First-principles data

CsGeTaS₅ in P-1, #2 by r2SCAN+rVV10 -> net moment 0.0 μB/atom
La4Ir in I41/amd, (112) surface by r2SCAN -> surface energy 0.7 J/m2
MoNbSr₂O₆ in C2/m, #12 by r2SCAN+rVV10 -> net moment 0.0 μB/atom
eta2-CuAl in C2/m, (201) surface by r2SCAN+rVV10 -> surface energy 1.8 J/m2
Ba2TiSi2O8 in P4bm by HSE06 -> calculated least direct gap 5.93 eV
In₄SbAs₃ in P-43m, #215 by PBEsol -> density 5.62 g/cm³, energy above competing phases 17 meV/atom, states at Fermi level 0.00 per eV per atom
Cd₂MgTe₃ in Cc, #9 by HSE06 -> calculated least direct gap 2.06 eV, calculated band gap with spin-orbit coupling 1.78 eV
Hf₃C₂N in P-3m1, #164, copper interstitial by r2SCAN -> binding energy of one added Cu atom -6.00 eV, volume that one added Cu atom takes up 15.3 Å³, change of the cell's net moment with one Cu atom added 0.00 μB
ZnMgTe₂ in P-4m2, #115, arsenic substituting for tellurium by r2SCAN+rVV10, against HSE06's band edges -> defect's acceptor level, above the valence-band top 0.73 eV, defect's deepest level, from the nearer band edge 0.73 eV
Pt₄SrAs₆(110) slab in C2/c, #15 by r2SCAN (remark: may be polar) -> surface energy 1.2 J/m2
orthorhombic molybdenum hemicarbide, beryllium interstitial by r2SCAN -> binding energy of one added Be atom -1.64 eV, volume that one added Be atom takes up 7.2 Å³, change of the cell's net moment with one Be atom added 0.00 μB
ZrNa₂I₆ in R-3, #148 by r2SCAN+rVV10 -> bulk modulus 13 GPa
GaFe₈(5-4-13) slab in R-3, #148 by r2SCAN -> surface energy 2.5 J/m2
LiY2Zn16 in R3m by r2SCAN+rVV10 -> shear modulus 57 GPa, Young's modulus 142 GPa
chalcopyrite magnesium silicon arsenide by HSE06 -> calculated least direct gap 1.82 eV, density 3.59 g/cm³, energy above competing phases -13 meV/atom; vs measured: band gap = 1.83 eV
InAg₂BS₄ in I-4, #82 by HSE06 -> energy of formation -0.4 eV/atom